Calculated properties

Ag2CdZn3Ga2S8 in No. 1, at p = 8 GPa; revPBE0; theoretical minimum direct band gap: 3.797 eV
ordered In0.25Al0.75P in No. 38, under biaxial strain of -2% in the (100) plane; r2SCAN0; theoretical minimum direct band gap: 2.924 eV
Ga6AsP5 in No. 21, -1.6% axial strain in the [010] direction; GGA-PBEsol; theoretical minimum direct band gap: 1.282 eV
fcc Ar in Fm-3m, at 8 GPa; B1WC; theoretical minimum direct band gap: 10.94 eV; vs measured: Ar (solid, Fm-3m) at ambient pressure: band gap 14.16 eV
C18H14O2Se2 in No. 2; PBEsol+D3; theoretical minimum direct band gap: 1.003 eV
barium arsenide BaAs in No. 187, same cell size and shape as BaSb; GGA-PBEsol (remark: doubtful: the gap is so narrow that the bands may be crossed or inverted); theoretical minimum direct band gap: 0.599 eV
HfPtS3Te in P3m1, +1.5% uniaxial strain along [0001]; HSE12s; theoretical minimum direct band gap: 1.626 eV; optical transition energy (median): 3.686 eV
sodium lithium gallium carbide Na3LiGa4C4 in No. 187; MS2 (remark: doubtful: the gap is so narrow that the bands may be crossed or inverted); theoretical minimum direct band gap: 0.351 eV
Al8N2P4SbAs in No. 38, -2.25% axial strain in the [001] direction; M11-L; theoretical minimum direct band gap: 0.470 eV
AgNCO in Cmcm; rev-vdW-DF2 (remark: doubtful: it relaxed to a cell whose proportions differ from the given one's by over 8%); theoretical minimum direct band gap: 2.275 eV
boron nitride in No. 42, strained +1.5% in shear between [100] and [010]; N12-SX (remark: doubtful: the k-points may have missed a band edge, or a crossing of bands); theoretical minimum direct band gap: 6.006 eV; vs measured: BN (hexagonal layered, P63/mmc): smallest direct gap 6.36 eV (film, 300 K, photocurrent excitation spectroscopy)
Ag2CdSiSe3Te in Cm; r2SCAN+D3(BJ); theoretical minimum direct band gap: 0.727 eV
Ba-Ag-Bi compound BaAgBi in No. 194, under biaxial strain of +3% in the (11-20) plane; PBE0 (remark: doubtful: the k-points may have missed a band edge, or a crossing of bands); theoretical minimum direct band gap: 0.783 eV
yttrium copper selenide Y3CuSe6 in No. 2, +1% axial strain in the [001] direction; HSE06 hybrid DFT (remark: doubtful); theoretical minimum direct band gap: 0.527 eV
strontium trisulfide in No. 41, under biaxial strain of -1.2% in the (001) plane; r2SCAN meta-GGA; theoretical minimum direct band gap: 1.379 eV
ordered Cd0.125Zn0.875O in No. 156, under biaxial strain of +2% in the (11-20) plane; r2SCAN50; theoretical minimum direct band gap: 4.806 eV